Calculated properties

We ran DFT-r2SCAN on Pd6InSb (space group P-6m2) and found that its a-axis lattice constant is 5.680 Å, its c is 4.596 Å, its ρ_calc is 11.32 g cm⁻³ and its nearest-neighbor distance averaged over all atoms is 2.822 Å.
We ran DFT-HSE06 on RbAlPH (space group P63mc) ((0001) biaxial strain, ε = -1.5%) and found that its a-axis lattice constant is 3.910 Å, its c is 12.90 Å, its ρ_calc is 2.809 g cm⁻³, its nearest-neighbor distance averaged over all atoms is 2.099 Å, its shortest Al–neighbor distance in the first coordination shell is 1.662 Å and its longest Al bond length in the first coordination shell is 1.662 Å.
We ran DFT-r2SCAN on CaLa2Pt3 (space group P4/mmm) and found that its a-axis lattice constant is 3.606 Å, its c is 10.78 Å, its ρ_calc is 10.69 g cm⁻³, its nearest-neighbor distance averaged over all atoms is 3.097 Å and its avg. distance from Pt to its 8 NNs is 3.120 Å.
We ran DFT-HSE06 on BaTiPb2O6 (space group P4mm) and found that its a-axis lattice constant is 3.968 Å, its c is 9.347 Å, its ρ_calc is 7.850 g cm⁻³ and its nearest-neighbor distance averaged over all atoms is 2.102 Å.
We ran DFT-r2SCAN on Ga4AlN2As3 (space group R3m) ((0001) biaxial strain, ε = +0.5%) and found that its a-axis lattice constant is 3.712 Å, its c is 45.38 Å, its ρ_calc is 5.140 g cm⁻³, its nearest-neighbor distance averaged over all atoms is 2.149 Å, its shortest Al–neighbor distance in the first coordination shell is 1.871 Å and its longest Al bond length in the first coordination shell is 1.871 Å.
We ran rVV10 on 1T-tantalum disulfide and found that its a-axis lattice constant is 3.410 Å, its c is 5.941 Å, its ρ_calc is 6.801 g cm⁻³ and its nearest-neighbor distance averaged over all atoms is 2.501 Å. In the lab, TaS2 (P-3m1) shows a = 3.36, c = 5.9 Å (1T, 298 K, powder X-ray diffraction) and a density of 7.1 g/cm³ (1s, pycnometry).
We ran r²SCAN+D3(BJ) on Ga4Se3S (space group P63mc) and found that its a-axis lattice constant is 3.712 Å, its c is 31.91 Å, its ρ_calc is 4.779 g cm⁻³, its nearest-neighbor distance averaged over all atoms is 2.419 Å, its shortest Ga–neighbor distance in the first coordination shell is 2.368 Å and its longest Ga bond length in the first coordination shell is 2.444 Å.
We ran DFT-r2SCAN on GaAlNP (space group Cc) and found that its a-axis lattice constant is 7.015 Å, its cell length b is 7.012 Å, its c is 5.965 Å, its ρ_calc is 3.930 g cm⁻³, its nearest-neighbor distance averaged over all atoms is 2.043 Å and its angle β between the conventional lattice vectors a and c is 125.3 °.
We ran DFT-r2SCAN on InSeO3F (space group P21/m) and found that its a-axis lattice constant is 4.236 Å, its cell length b is 6.757 Å, its c is 6.333 Å, its ρ_calc is 4.801 g cm⁻³, its nearest-neighbor distance averaged over all atoms is 1.836 Å and its angle β between the conventional lattice vectors a and c is 95.66 °.
We ran DFT-r2SCAN on CaMgPO4F (space group C2/c) and found that its a-axis lattice constant is 6.517 Å, its cell length b is 8.733 Å, its c is 6.917 Å, its ρ_calc is 3.256 g cm⁻³, its nearest-neighbor distance averaged over all atoms is 1.713 Å and its angle β between the conventional lattice vectors a and c is 112.5 °. As measured, CaMgPO4F (C2/c) has a density of 3.27 g/cm³ (isokite).
We ran DFT-r2SCAN on In2AlN3 (space group P3m1) ((0001) biaxial strain, ε = -3%) and found that its a-axis lattice constant is 3.279 Å, its c is 8.527 Å, its ρ_calc is 6.245 g cm⁻³, its nearest-neighbor distance averaged over all atoms is 1.995 Å, its shortest N–neighbor distance in the first coordination shell is 1.849 Å and its longest N bond length in the first coordination shell is 2.177 Å.
When NiAg5 (space group Cmmm) ((001) biaxial strain, ε = +0.75%) is calculated with DFT-r2SCAN, the a-axis lattice constant is 4.085 Å, the cell length b is 12.03 Å, the c is 3.946 Å, the ρ_calc is 10.25 g cm⁻³, the nearest-neighbor distance averaged over all atoms is 2.769 Å and the shortest Ag–neighbor distance in the first coordination shell is 2.759 Å.
When SrCu2Sn (space group R-3m) is calculated with DFT-r2SCAN, the a-axis lattice constant is 4.462 Å, the c is 15.88 Å, the ρ_calc is 6.066 g cm⁻³ and the nearest-neighbor distance averaged over all atoms is 2.716 Å.
When Hf2MoPd (space group Fm-3m) is calculated with DFT-r2SCAN, the a-axis lattice constant is 6.575 Å, the ρ_calc is 13.07 g cm⁻³ and the nearest-neighbor distance averaged over all atoms is 2.847 Å.
When LiZn2GaS4 (space group I-42m) is calculated with DFT-r2SCAN, the a-axis lattice constant is 5.455 Å, the c is 10.58 Å, the ρ_calc is 3.541 g cm⁻³ and the nearest-neighbor distance averaged over all atoms is 2.311 Å.
We ran DFT-r2SCAN on InPS3Se (space group P1) ([001] axis strained uniaxially by +3%) and found that its a-axis lattice constant is 5.758 Å, its cell length b is 5.859 Å, its c is 6.284 Å, its ρ_calc is 3.372 g cm⁻³, its nearest-neighbor distance averaged over all atoms is 2.154 Å and its shortest S–neighbor distance in the first coordination shell is 2.047 Å.
We ran DFT-r2SCAN on rock-salt magnesium oxide and found that its a-axis lattice constant is 4.204 Å, its ρ_calc is 3.602 g cm⁻³, its nearest-neighbor distance averaged over all atoms is 2.102 Å, its shortest O–neighbor distance in the first coordination shell is 2.102 Å and its longest O bond length in the first coordination shell is 2.102 Å. In experiments on it, a = 4.212 Å (diffraction) and the density is 3.579 g/cm³ (rock salt, 293 K, bulk density).
We ran DFT-r2SCAN on stannite Cu2CdSnTe4 and found that its a-axis lattice constant is 6.254 Å, its c is 12.37 Å, its ρ_calc is 5.961 g cm⁻³ and its nearest-neighbor distance averaged over all atoms is 2.644 Å. In experiments on it, a = 6.198, c = 12.256 Å (powder) and the density is 6.1318 g/cm³ (tetragonal, calculated from lattice parameters, X-ray diffraction).
When Cs3K2AuSb2 (space group R-3m) (+1.2% biaxial strain in the (0001) plane) is calculated with DFT-r2SCAN, the a-axis lattice constant is 6.325 Å, the c is 29.27 Å, the ρ_calc is 4.507 g cm⁻³, the nearest-neighbor distance averaged over all atoms is 3.326 Å, the shortest K–neighbor distance in the first coordination shell is 3.598 Å and the longest K bond length in the first coordination shell is 3.908 Å.
We ran DFT-r2SCAN on Ga2Al3As5 (space group C2) and found that its a-axis lattice constant is 12.68 Å, its cell length b is 5.673 Å, its c is 8.969 Å, its ρ_calc is 4.329 g cm⁻³, its nearest-neighbor distance averaged over all atoms is 2.455 Å and its angle β between the conventional lattice vectors a and c is 135.0 °.
When CoNi3 (space group R-3m) ((0001) biaxial strain, ε = +1.6%) is calculated with DFT-r2SCAN, the a-axis lattice constant is 2.492 Å, the c is 24.06 Å, the ρ_calc is 9.043 g cm⁻³, the nearest-neighbor distance averaged over all atoms is 2.466 Å, the shortest Co–neighbor distance in the first coordination shell is 2.464 Å and the longest Co bond length in the first coordination shell is 2.492 Å.
We ran DFT-PBEsol on SrGa2H2 (space group P-3m1) and found that its a-axis lattice constant is 4.352 Å, its c is 4.576 Å, its ρ_calc is 5.068 g cm⁻³ and its nearest-neighbor distance averaged over all atoms is 1.865 Å. Measurements on it find a = 4.393, c = 4.699 Å (diffraction).
When RhPt2Sn (space group P4/mmm) ([110] axis strained uniaxially by +1.2%) is calculated with DFT-r2SCAN, the a-axis lattice constant is 3.970 Å, the c is 4.041 Å, the ρ_calc is 15.96 g cm⁻³, the nearest-neighbor distance averaged over all atoms is 2.787 Å, the shortest Pt–neighbor distance in the first coordination shell is 2.787 Å and the longest Pt bond length in the first coordination shell is 2.832 Å.
We ran DFT-r2SCAN on C54-titanium disilicide ([100] axis strained uniaxially by +2.4%) and found that its a-axis lattice constant is 4.891 Å, its cell length b is 8.222 Å, its c is 8.482 Å, its ρ_calc is 4.052 g cm⁻³, its nearest-neighbor distance averaged over all atoms is 2.534 Å and its shortest Si–neighbor distance in the first coordination shell is 2.527 Å. When TiSi2 (Fddd) is measured, a = 4.8, b = 8.27, c = 8.55 Å (quoted from Rosenkranz and Frommeyer, on the paper's own axes). When unstrained TiSi2 (C54, Fddd) is measured, the density is 4.04 g/cm³.
When CdCN2 (space group R-3m) is calculated with DFT-HSE06, the a-axis lattice constant is 3.578 Å, the c is 14.53 Å, the ρ_calc is 4.715 g cm⁻³ and the nearest-neighbor distance averaged over all atoms is 1.516 Å. Experiment gives it a = 3.532, c = 14.555 Å (diffraction).
We ran DFT-r2SCAN on BeCdZn2Te4 (space group R3m) and found that its a-axis lattice constant is 4.312 Å, its c is 42.73 Å, its ρ_calc is 5.520 g cm⁻³ and its nearest-neighbor distance averaged over all atoms is 2.599 Å.
We ran DFT-r2SCAN on Zn2STe (space group P-4m2) and found that its a-axis lattice constant is 4.080 Å, its c is 5.724 Å, its ρ_calc is 5.061 g cm⁻³, its nearest-neighbor distance averaged over all atoms is 2.446 Å, its shortest S–neighbor distance in the first coordination shell is 2.395 Å and its longest S bond length in the first coordination shell is 2.395 Å.
When antiperovskite Mg3NBi (at 15 GPa) is calculated with DFT-r2SCAN, the a-axis lattice constant is 4.191 Å, the ρ_calc is 6.675 g cm⁻³, the nearest-neighbor distance averaged over all atoms is 2.269 Å, the shortest Bi–neighbor distance in the first coordination shell is 2.963 Å, the longest Bi bond length in the first coordination shell is 2.963 Å and the relative volume variation is -12.84 %.
When Ca2PtGaO6 (space group R-3) is calculated with DFT-r2SCAN, the a-axis lattice constant is 5.488 Å, the c is 12.97 Å, the ρ_calc is 6.493 g cm⁻³, the nearest-neighbor distance averaged over all atoms is 2.029 Å, the shortest Ga–neighbor distance in the first coordination shell is 1.962 Å and the longest Ga bond length in the first coordination shell is 1.962 Å.
We ran DFT-r2SCAN on Pb2GeSn (space group P3m1) ((0001) biaxial strain, ε = -1.6%) and found that its a-axis lattice constant is 4.541 Å, its c is 15.43 Å, its ρ_calc is 7.303 g cm⁻³, its nearest-neighbor distance averaged over all atoms is 2.779 Å, its shortest Sn–neighbor distance in the first coordination shell is 2.800 Å and its longest Sn bond length in the first coordination shell is 2.868 Å.
When TiNbAl6 (space group Cmmm) is calculated with DFT-r2SCAN, the a-axis lattice constant is 5.412 Å, the cell length b is 8.588 Å, the c is 5.412 Å, the ρ_calc is 3.996 g cm⁻³ and the nearest-neighbor distance averaged over all atoms is 2.700 Å.
We ran DFT-HSE06 on Li2PbGeSe2S2 (space group Fmm2) and found that its a-axis lattice constant is 9.315 Å, its cell length b is 9.572 Å, its c is 8.007 Å, its ρ_calc is 4.799 g cm⁻³ and its nearest-neighbor distance averaged over all atoms is 2.432 Å.